Simulation summary

MACE-MPA-0 (machine-learned potential) run on monoclinic AuNb3Ta (space group Cm, monoclinic) finished: volume = 18.0 Å³/atom
SevenNet-0 (machine-learned potential) run on Ir2ZnAl (space group P4/mmm) finished: shear modulus (Hill average) = 34.32 GPa, Young's modulus (Hill average) = 98.25 GPa, elastic constant C11 = 284.5 GPa, elastic constant C12 = 260.9 GPa, elastic constant C13 = 218.3 GPa, elastic constant C33 = 237.5 GPa
PBEsol run on GaB2N2P (space group I-4m2), at 9 GPa (remark: without LO-TO splitting) finished: highest zone-center phonon = 960 cm-1
HSEsol run on orthorhombic AlCu4Ti (space group Cmmm, orthorhombic) finished: density of states within about 0.2 eV of the Fermi level = 0.223 states/eV per atom, shear modulus (Hill average) = 59.86 GPa, Young's modulus (Hill average) = 158.9 GPa, Poisson's ratio (Hill average) = 0.327, longitudinal speed of sound in a polycrystal = 5.656 km/s, transverse speed of sound in a polycrystal = 2.866 km/s
r2SCAN run on tetragonal ordered BeS0.5Se0.5 (space group P-4m2, tetragonal), under biaxial strain of +2% in the (100) plane finished: lattice constant c = 5.118 Å, density = 3.284 g/cm³, mean distance to the nearest neighbour = 2.171 Å, shortest distance from Se to its first shell of neighbours = 2.224 Å, longest distance from Se to its first shell of neighbours = 2.249 Å, strain normal to the (100) plane = -0.841 %
PET-OMat-S (machine-learned potential) run on YCrF6 (space group R-3), -4.5% biaxial strain in the (0001) plane (remark: without LO-TO splitting) finished: highest zone-center phonon = 598 cm-1
PBEsol run on hexagonal MgPd2Zr (space group P6_3/mmc, hexagonal) (remark: without LO-TO splitting) finished: highest zone-center phonon = 322 cm-1
PET-OMat-S+D3(BJ) (machine-learned potential) run on skippenite (Bi2Se2Te) (space group R-3m), -0.75% biaxial strain in the (0001) plane finished: lowest optical phonon at the zone centre (negative if imaginary) = 43.62 cm⁻¹
HSE06 run on rhombohedral HfO6Sb2Sr (space group R3, rhombohedral) finished: formation energy = -2.25 eV/atom
r2SCAN run on orthorhombic ordered Mg0.5Zn0.5S0.25Te0.75 (space group Pmm2, orthorhombic), uniaxial strain ∥ [100]: +3% finished: energy relative to the unstrained cell = 4.106 meV/atom, uniaxial stress, positive in tension = 1.515 GPa
PET-MAD-S 1.6 (machine-learned potential) run on tetragonal MgNScTi2 (space group P4/mmm, tetragonal) finished: shear modulus (Hill average) = 59.60 GPa, Young's modulus (Hill average) = 152.7 GPa, elastic constant C11 = 192.0 GPa, elastic constant C12 = 109.6 GPa, elastic constant C13 = 72.02 GPa, elastic constant C33 = 164.6 GPa
HSE06 run on Pt2CuAl (space group P4/mmm) finished: formation energy = -0.85 eV/atom
PBEsol run on monoclinic ordered InP0.4As0.6 (space group Cm, monoclinic), under 6 GPa pressure finished: calculated smallest direct gap = 0.386 eV [measured: InP0.4As0.6 (alloy, F-43m): band gap = 0.79 eV (film, 77 K, photoluminescence)]
LDA run on lithium niobate-type MgO3Ti finished: volume = 9.9 Å³/atom [measured: MgO3Ti (R-3): volume = 10.25 Å³/atom (diffraction)]
PBEsol run on alpha-quartz GeO2 (space group P3_121, trigonal), uniaxial strain ∥ [1-100]: +1.6% finished: volume = 13.7 Å³/atom [measured: unstrained GeO2 (P3221): volume = 13.53 Å³/atom (diffraction)]
r2SCAN+D3(BJ) run on rhombohedral MoSTe (space group R3m, rhombohedral), under biaxial strain of -1% in the (0001) plane finished: energy relative to the unstrained cell = 3.027 meV/atom, mean in-plane stress, positive in tension = -2.193 GPa
LDA run on Ge3Si (space group Pmma), +3% biaxial strain in the (010) plane (remark: without LO-TO splitting) finished: highest zone-center phonon = 387 cm-1
TM run on ZrW2B2 (space group I4/mmm) finished: volume = 13.0 Å³/atom
r2SCAN run on tetragonal NiPdSi4 (space group P4/mmm, tetragonal) (remark: doubtful: the cell and its end members may not have kept one structure) finished: energy of mixing from NiSi2 and PdSi2 in the Fm-3m structure = 15.19 meV/atom
r2SCAN run on KAlSeTe (space group I212121), on the lattice of AgAlSeTe finished: lowest optical phonon at the zone centre (negative if imaginary) = -77.73 cm⁻¹, mean electronic relative permittivity = 4.834, long-wavelength refractive index (mean over directions) = 2.199
rVV10 run on TiPt2S3Se3 (space group Cm), -1.5% biaxial strain in the (001) plane finished: energy relative to the unstrained cell = 4.428 meV/atom, mean in-plane stress, positive in tension = -2.262 GPa
PBEsol run on monoclinic O8Pb2Ti3 (space group C2/m, monoclinic), ε_biax = +1.5% in the (010) plane, all other strains zero (remark: without LO-TO splitting) finished: highest zone-center phonon = 652 cm-1
vdW-DF-cx run on monoclinic AlAs3GaIn (space group Cm, monoclinic) finished: hole mass (harmonic mean over directions) = 0.105 m_e
HSE12s run on L12 MnNi3 (space group Pm-3m), +1% uniaxial strain along [110] (remark: doubtful: the cell isn't fully relaxed) finished: density of states within about 0.2 eV of the Fermi level = 0.352 states/eV per atom, spin polarisation near the Fermi level = -32.29 %, largest spin moment on one atom = 4.386 μB, energy relative to the unstrained cell = -89.28 meV/atom, uniaxial stress, positive in tension = -6.155 GPa [measured: unstrained MnNi3 (Pm-3m): ordered moment = 3.2 μB (for Mn, ordered alloy)]